DFT results

According to r2SCAN+rVV10, AsSe2 in P21 has a mass per unit volume of 5.03 g/cc, an energy above the convex hull of competing phases of 21 meV/atom and a cohesive energy per atom of 2.91 eV per atom.
According to diffusion Monte Carlo on cohesion (with LDA's fixed nodes, against r2SCAN), SiTeS in P2₁/c, No. 14 has a change in cohesive energy on going from DFT to diffusion QMC of 0.04 eV per atom.
According to r2SCAN, Al₂CS in I4̄2d, No. 122 has a mass per unit volume of 2.67 g/cc, an energy above the convex hull of competing phases of -23 meV/atom and a cohesive energy per atom of 5.16 eV per atom.
Experiment gives Ag2SrSiS4 (tetragonal Ag2BaGeS4 type, I-42m) a band gap of 2.08 eV (powder, diffuse reflectance). According to HSE06, Ag₂SrSiS₄ in I222, No. 23 has a calculated band gap E_g of 1.69 eV.